DFT results

Compound & Space group & Case & Method & Remark & Calculated band gap [eV] & experiment \\
\hline
hexagonal Pd3NbGe2 & P63/mmc & - & SOGGA & - & 0.00 & - \\
monoclinic V2Mn2Se3S3 & Pm & - & DFT-PBEsol & - & 0.00 & - \\
CaSe2 & C2/c & - & DFT-HSE06 & - & 1.18 & - \\
cubic InGd3O & Pm-3m & - & DFT-HSE06 & - & 0.00 & - \\
HfSe3 & P21/m & +2% uniaxial strain along [100], other dimensions held & HSE06+D3 & - & 1.12 & unstrained HfSe3 (P21/m): band gap = 1.02 eV \\
SrCaSe4 & P4/nbm & on the lattice of SrCaTe4 & HSE12s & - & 1.58 & - \\
orthorhombic Co2V & Immm & - & DFT-r2SCAN & doubtful & 0.00 & - \\
triclinic Sc4CSeS2 & P-1 & (001) in-plane biaxial strain of +2.4%, no out-of-plane cell relaxation & DFT-HSE06 & - & 0.00 & - \\